As_N (site 1 of 2) in Ba₂CN₂BrI in Cm (site fraction 1/8) was studied in sX-LDA, where its calculated widest gap near the Fermi level equals 3.247 eV and its calculated gap between filled and empty levels equals 3.247 eV.
Co_Ag in RbKAg₂Te₂ in P-3m1 (site fraction 1/8) was studied in DFT (r2SCAN), where its calculated widest gap near the Fermi level equals 0.606 eV and its calculated gap between filled and empty levels equals 0.606 eV.
Pb substituting for Sn in SnGe4SSe4 in R3m (1 in 4) was studied in hybrid DFT (HSE06) (remark: doubtful: the k-points may have missed a band edge, or a crossing of bands), where its calculated widest gap near the Fermi level equals 0.624 eV and its calculated gap between filled and empty levels equals 0.624 eV.
Within DFT (LDA), Vac_B⁰ (site 4 of 5) in B₅N₂PAs₂ in Cm (cell size N_atoms = 30) is found to have a calculated widest gap near the Fermi level of 0.241 eV and a calculated gap between filled and empty levels of 0.000 eV.
Al4As3Sb in I-42m was studied in DFT (LDA), where its calculated widest gap near the Fermi level equals 1.094 eV and its calculated gap between filled and empty levels equals 1.094 eV.
MgZn3SeTe3 in Cm was studied in HSEsol, where its calculated widest gap near the Fermi level equals 1.818 eV and its calculated gap between filled and empty levels equals 1.818 eV.
Experiment gives undoped ZnSiP2 (I-42d) a band gap of 2.13 eV (77 K, pseudodirect, possibly indirect or defect-related; E perpendicular to c, absorption). Cl substituting for P in chalcopyrite ZnSiP2 in I-42d (1 in 16) was studied in hybrid DFT (HSE06), where its calculated widest gap near the Fermi level equals 0.933 eV and its calculated gap between filled and empty levels equals 0.896 eV.
Within CAM-B3LYP, a neutral K interstitial in KInW2O8 in P-3m1 (36-atom cell) (remark: doubtful: the k-mesh, or the interpolation on it, may be too coarse) is found to have a calculated widest gap near the Fermi level of 7.179 eV and a calculated gap between filled and empty levels of 1.690 eV.
MgCd₃S₃Se in P1 was studied in B3PW91, where its calculated widest gap near the Fermi level equals 2.618 eV and its calculated gap between filled and empty levels equals 2.618 eV.
A neutral Al-on-Ga antisite in GaAl3P2As2 in P-4m2 (32-atom cell) was studied in hybrid DFT (HSE06), where its calculated widest gap near the Fermi level equals 2.174 eV and its calculated gap between filled and empty levels equals 2.174 eV.
Within r²SCAN+rVV10, Sb substituting for Se (site 1 of 3) in W2SSe3 in Pmm2 (1 in 12) is found to have a calculated widest gap near the Fermi level of 0.765 eV and a calculated gap between filled and empty levels of 0.000 eV.
In experiments on undoped AgGaSe2 (I-42d), the band gap is 1.8 eV (powder, optical band gap). Ta_Ag in chalcopyrite AGSe (site fraction 1/10) was studied in DFT (LDA), where its calculated widest gap near the Fermi level equals 0.286 eV and its calculated gap between filled and empty levels equals 0.000 eV.
Within DD-r²SCANH, Heᵢ⁰ in Mg₂CuAs₂O₈ in P-1 (cell size N_atoms = 26) is found to have a calculated widest gap near the Fermi level of 6.148 eV, a calculated gap between filled and empty levels of 6.148 eV, a net spin moment of the cell of 2 μB and a largest spin moment on one atom of 0.815 μB.
Within EV93, Ti_Sc in YScIn₂N₄ in P2/m (site fraction 1/4) (remark: doubtful: the moment doesn't fit the electron count, so bands are partly filled on this k-mesh) is found to have a calculated widest gap near the Fermi level of 1.581 eV and a calculated gap between filled and empty levels of 0.000 eV.
Within hybrid DFT (HSE06), Sn_Bi in K₂AgBi in Cmcm (site fraction 1/8) (remark: doubtful) is found to have a calculated widest gap near the Fermi level of 0.646 eV and a calculated gap between filled and empty levels of 0.646 eV.
Rubidium on the potassium site in monoclinic K2Na2ThO4 in C2/m (1/6 substitution) was studied in r²SCAN+D4, where its calculated widest gap near the Fermi level equals 2.454 eV and its calculated gap between filled and empty levels equals 2.454 eV.